orthorhombic Sn3CGe2 (#44), under 6 GPa by DFT-PBEsol => mean atomic volume 22 Å³ per atom
rhombohedral HgBeS2 (#160) by DFT-r2SCAN => mean atomic volume 20 Å³ per atom
cubic AgSnBi (#215) by DFT-PBEsol => mean atomic volume 27 Å³ per atom
hexagonal La2O2S (P-3m1), +4.5% biaxial strain in the (0001) plane by MACE-MPA-0 (machine-learned potential) => mean atomic volume 21 Å³ per atom [lab value: unstrained La2O2S (P-3m1): volume 19.70 Å³/atom (diffraction)]
hexagonal tantalum phosphide (#189) by AM05 => mean atomic volume 17 Å³ per atom
orthorhombic AuCuS (#63) by MACE-MPA-0 (machine-learned potential) => mean atomic volume 19 Å³ per atom
tetragonal CaCoGe (#129), under 3 GPa by HSE12s => mean atomic volume 18 Å³ per atom
rhombohedral In3Bi3Se7S (#160) by DFT-PBEsol => mean atomic volume 30 Å³ per atom
NiO (Fm-3m) by DFT (LDA) (remark: not the ground state; doubtful) => mean atomic volume 8 Å³ per atom [lab value: volume 9.08 Å³/atom (diffraction)]
ZrPdSi (Pnma), +4.5% biaxial strain in the (001) plane by DFT-r2SCAN => mean atomic volume 17 Å³ per atom
hexagonal Co6AlGaSi4 (#191) by PET-OMat-S (machine-learned potential) => mean atomic volume 13 Å³ per atom
tetragonal Cs2FeBrF6 (#139), +2.4% uniaxial deformation along [110] by DFT-HSE06 => mean atomic volume 21 Å³ per atom
trigonal CoAu2Ga2 (#156) by DFT-r2SCAN (remark: doubtful) => mean atomic volume 17 Å³ per atom
tetragonal TiFe2In (#123) by DFT-PBEsol => mean atomic volume 14 Å³ per atom
tetragonal sulfur trioxide (#114), under 1 GPa by r²SCAN+D3(BJ) => mean atomic volume 12 Å³ per atom [lab value: SO3 (Pna21) at ambient pressure: volume 14.34 Å³/atom (diffraction)]
tetragonal Ba4Zr3TiO12 (#123), under 4 GPa by DFT-r2SCAN => mean atomic volume 14 Å³ per atom
orthorhombic LaYAl2O6 (#44), -1.6% uniaxial deformation along [100] by DFT-r2SCAN => mean atomic volume 10 Å³ per atom
orthorhombic TiIrSi (#62), -1% uniaxial deformation along [001] by PET-OMAD-S (machine-learned potential) => mean atomic volume 14 Å³ per atom
tetragonal LaAu2Zn2 (#139) by MS2 => mean atomic volume 20 Å³ per atom
tetragonal SrCaPt4Sb4 (#99), (001) plane strained biaxially by +3% by MACE-MPA-0 (machine-learned potential) => mean atomic volume 24 Å³ per atom
hexagonal Nb4AlGeC2 (#187) by PET-OMat-S (machine-learned potential) => mean atomic volume 15 Å³ per atom
orthorhombic RuCo2NiIrAl5 (#38) by DFT-HSE06 => mean atomic volume 12 Å³ per atom
orthorhombic HfGe2SiO8 (#65) by DFT-r2SCAN => mean atomic volume 10 Å³ per atom
cubic Co7Sn (#225), +1.6% uniaxial deformation along [110] by MACE-MPA-0 (machine-learned potential) => mean atomic volume 12 Å³ per atom